Within r²SCAN, tetragonal ordered Mg0.25Zn0.75O (I-42m) is found to have a lattice constant a of 4.561 Å, a lattice constant c of 9.106 Å, a density of 4.986 g/cm³, a mean distance to the nearest neighbour of 1.967 Å, a shortest distance from Mg to its first shell of neighbours of 1.960 Å and a longest distance from Mg to its first shell of neighbours of 1.960 Å.
monoclinic dicopper tin trisulfide (Cu2SnS3) (Cc) (at p = 6 GPa) was studied in GGA-PBEsol, where its lattice constant a equals 6.456 Å, its lattice constant b equals 11.17 Å, its lattice constant c equals 6.468 Å, its density equals 5.173 g/cm³, its mean distance to the nearest neighbour equals 2.243 Å and its shortest distance from Sn to its first shell of neighbours equals 2.379 Å. When Cu2SnS3 (Cc) is measured, a = 6.66, b = 11.54, c = 6.66 Å (powder, XRD, on the paper's own axes). When Cu2SnS3 (monoclinic, Cc) at ambient pressure is measured, the density is 4.708 g/cm³ (X-ray density).
Within r²SCAN, orthorhombic ordered BaHf0.5Ti0.5RhP2 (C222) is found to have a lattice constant a of 5.666 Å, a lattice constant b of 13.39 Å, a lattice constant c of 5.666 Å, a density of 6.419 g/cm³ and a mean distance to the nearest neighbour of 2.633 Å.
Within HSE, BaAgP (P-6m2) (-4.5% uniaxial strain along [0001]) is found to have a lattice constant a of 4.498 Å, a lattice constant c of 4.346 Å, a density of 6.023 g/cm³, a mean distance to the nearest neighbour of 2.860 Å, a shortest distance from P to its first shell of neighbours of 2.597 Å and a longest distance from P to its first shell of neighbours of 2.597 Å.
Within r²SCAN, hexagonal ordered Sn0.25Si0.75 (P-6m2) (under uniaxial strain of +0.5% in the [0001] direction) is found to have a lattice constant a of 4.021 Å, a lattice constant c of 13.44 Å, a density of 3.583 g/cm³, a mean distance to the nearest neighbour of 2.424 Å, a shortest distance from Sn to its first shell of neighbours of 2.531 Å and a longest distance from Sn to its first shell of neighbours of 2.615 Å.
rhombohedral ZnK4Sb2 (R-3m) ((10-10) in-plane biaxial strain of +1%) was studied in r²SCAN, where its lattice constant a equals 5.993 Å, its lattice constant c equals 29.11 Å, its density equals 2.541 g/cm³, its mean distance to the nearest neighbour equals 3.123 Å, its shortest distance from Zn to its first shell of neighbours equals 2.479 Å and its longest distance from Zn to its first shell of neighbours equals 2.479 Å.
Within GGA-PBEsol, tetragonal Pt2RuFe (P4/mmm) is found to have a lattice constant a of 2.668 Å, a lattice constant c of 3.884 Å, a density of 16.43 g/cm³, a mean distance to the nearest neighbour of 2.668 Å, a mean distance from Fe to its 12 nearest neighbours of 2.695 Å and a mean distance from Ru to its 12 nearest neighbours of 2.695 Å.
Pb6SeTe5 (C2/m) was studied in GGA-PBEsol, where its lattice constant a equals 7.821 Å, its lattice constant b equals 13.55 Å, its lattice constant c equals 7.828 Å, its density equals 8.324 g/cm³, its mean distance to the nearest neighbour equals 3.139 Å and its β of the conventional cell equals 109.5 °.